First-principles data

vacancy-ordered double perovskite cesium tin(IV) chloride (Fm-3m) (ε_biax = +2.4% in the (001) plane) was studied in r²SCANh, where its computed smallest direct gap equals 3.960 eV. Experimentally, unstrained Cs2SnCl6 (Fm-3m) has an optical gap of 4.89 eV (powder, diffuse reflectance). Within GW (G₀W₀@PBE), Al3P2As (P3m1) (+0.5% uniaxial strain along [0001]) is found to have a computed smallest direct gap of 3.141 eV. tetragonal zirconium dioxide was studied in PBE0, where its computed smallest direct gap equals 6.556 eV. In the lab, ZrO2 (tetragonal, P42/nmc) shows a smallest direct gap of 5.87 eV (film, nanostructure, 5 nm layers in Al2O3 nanolaminate, Al2O3 absorption subtracted, optical transmission and reflection). ordered Sc0.375In0.25Al0.375N (Cm) (ordering with Cm symmetry, 67% of pairs unlike) was studied in GGA-PBE, where its computed smallest direct gap equals 2.021 eV. Within HSE06, a sheet of ZrTiSn2S8 is found to have a computed smallest direct gap of 1.843 eV. Within HSE06, Pb2SbBr (P3m1) (on the lattice of Pb2SbI) is found to have a computed smallest direct gap of 0.776 eV. Within r²SCAN, Pb3ZrTi2O9 (Pmm2) (-2% biaxial strain in the (100) plane) is found to have a computed smallest direct gap of 2.660 eV. Within HSE06@PBE, ordered W0.25Mo0.75S2 (P-6m2) is found to have a computed smallest direct gap of 2.148 eV.